WC run on Au3Sn6BiSb2 in C2/m (remark: doubtful: it includes the strain energy of another functional's geometry) finished: AuSn₂Sb–AuSn₂Bi mixing energy (R-3m endmembers as reference) = 1.119 meV per atom
HSE06 run on AgZnZr in P4/nmm, #129 finished: min. optical phonon freq. at Γ (imag. as negative) = 82.45 cm-1
LDA run on CdZn₂Se₂Te in Cmc2₁, #36 finished: me* = 0.08 m0
r2SCAN run on NbAl₂KO₆ in R3, #146 finished: atomic volume = 10.5 Å³ per atom
r2SCAN run on ZnTi₃ in I4/mmm, #139 finished: calculated VBM–CBM gap = 0.00 eV
HSE06+D3(BJ) run on Sn3Se4Te2 in P-3m1, -1.6% uniaxial strain along [11-20] finished: calculated VBM–CBM gap = 0.00 eV
r2SCAN run on SrMgO2 in P3121, on the lattice of BaMgO2 finished: min. optical phonon freq. at Γ (imag. as negative) = 59.27 cm-1, average ε∞ = 3.116, zero-frequency electronic refractive index (directional average) = 1.765, ne − no = 0.014
OFR2 run on C49 zirconium disilicide, (001) plane strained biaxially by -3% finished: density of states within about 0.2 eV of the Fermi energy = 0.196 states/eV per atom, energy difference ΔE with respect to the unstrained lattice = 24.93 meV per atom, mean in-plane stress (negative in compression) = -8.339 GPa
HISS run on WC-type molybdenum phosphide, +2% biaxial (11-20) strain at constant perpendicular cell length (remark: without LO-TO splitting) finished: highest phonon wavenumber at q = 0 (without LO–TO splitting) = 413 cm-1; vs lab value: unstrained MoP (P-6m2): highest zone-centre phonon 409 cm⁻¹ (single crystal, Raman at room temperature)
PET-MAD-S 1.6 (machine-learned potential) run on PdNbGe in P6₃mc, #186 finished: atomic volume = 16.1 Å³ per atom
PBEsol run on Zn₂CaSr₃N₃Cl₃ in Cm, #8 finished: average distance from Ca to its 3 nearest neighbors = 2.565 Å, average distance from Zn to its 3 nearest neighbors = 2.116 Å
LDA run on Mn₂SnS₆ in P-3m1, #164, lattice parameters set to TiMn₂S₆ values finished: density of states within about 0.2 eV of the Fermi energy = 0.366 states/eV per atom, spin polarization ratio near the Fermi energy = -33.54 %, highest spin moment of any atom = 2.756 Bohr magnetons